crystal; space group; system; functional; remark; calculated electronic band gap [eV]; measured
P6Ta5; P63/mcm; +0.75% isotropic strain within the (10-10) plane; PBEsol; -; 0.0; -
h-BN; -; +2% isotropic strain within the (0001) plane; GW (G0W0@LDA); -; 4.7; unstrained BN (hexagonal, P63/mmc): band gap 6.4 eV (approximate)
Mg2N2Sr; P-3m1; -3.6% isotropic strain within the (0001) plane; PBE0; -; 3.5; -
CdCl2-type Cl2Co; R-3m; [11-20] axis strained uniaxially by -1.6%; HSE06; -; 4.1; unstrained Cl2Co (R-3m): optical gap 3.35 eV (single crystal, charge-transfer absorption edge)
YbMg2SbBi; P3m1; -2.25% uniaxial strain along [0001]; SCAN; 4f levels left out; 0.6; -
rutile O2Sn; P42/mnm; +1.2% isotropic strain within the (001) plane; HSE06@PBE; -; 2.6; unstrained O2Sn (rutile, P42/mnm): band gap 3.8 eV (powder, UV-vis-NIR diffuse reflectance)
GePd; P63/mmc; starting prototype: wurtzite; PBE; -; 0.0; -
SSeZn2; P63mc; +3% (0001) biaxial strain, out-of-plane dimension fixed; HSE06@PBE; -; 2.2; -
Mg2O4SnZn; I4mm; at 6 gigapascals; PBEsol; -; 1.7; -
Al2GaInSe6; Cm; +1.2% isotropic strain within the (001) plane; r²SCAN; -; 1.8; -
FeSi-type GeRu; -; -; GW (G0W0@PBE); doubtful: the step to a band edge, which was taken from another method's bands, may not hold here; 0.2; band gap 0.15 eV (B20 cubic, ceramic, electrical resistivity)
PbCl2; P42/mnm; -; LDA; -; 2.8; PbCl2 (orthorhombic, Pnma): band gap 4.86 eV (5 K, from n=1 and n=2 excitons, assumed hydrogenic, exciton series)
Mg3O5Sn2; I4/mmm; -; PBEsol; -; 1.0; -
Al3InSe8Zn2; C2; -; PBEsol; -; 1.7; -
Co2PBr; P-6m2; -1.5% biaxial strain in the (0001) plane; r²SCAN; -; 0.0; -
BrI3S4Sb4; Pm; +1% [001] uniaxial strain, lateral dimensions fixed; PBE+D3(BJ); -; 1.5; -
MgZn6O7; Cm; +1.5% biaxial strain in the (001) plane; RPBE; -; 1.2; -
Li4MoCrO8; Amm2; -2.4% uniaxial strain along [010], other dimensions held; PBE; -; 2.6; -
Ag2AlGaO4; P-3m1; -; PBEsol; -; 1.1; -
Al2AsP; R3m; [1-100] axis strained uniaxially by -1.5%; GW (G0W0@PBE); -; 1.9; -
AlBN2; P3m1; -; PBE; -; 4.2; -
InGa5N6; Cm; -1.5% biaxial strain in the (001) plane, other dimensions held; HSE06@PBE; -; 2.6; -
CdHgTe2; P-6m2; started as P-6m2; PBEsol; -; 0.0; -
Zn3GeO4; R3m; -; LDA; -; 0.2; -
T′-La2O4Pd; I4/mmm; at 2 gigapascals; revPBE; -; 0.0; -
GeNiPdSi; Pm; -; r²SCAN; -; 0.0; -
LiOSTl; P4/nmm; -; HSE06; -; 0.0; -
Mn2Sb; P4/nmm; +2.25% shear strain between [001] and [110]; PBEsol; not the ground state; 0.0; -
Ga3InTe4; P3m1; -; r²SCAN+D4; -; 0.7; -
Mg6Se5Te; P3m1; -; HSE06; -; 2.4; -
Be2Ta; Fd-3m; at 3 GPa; r²SCAN; -; 0.0; -
N2NbTa; P3m1; [11-20] axis strained uniaxially by +1%; PBEsol; -; 0.0; -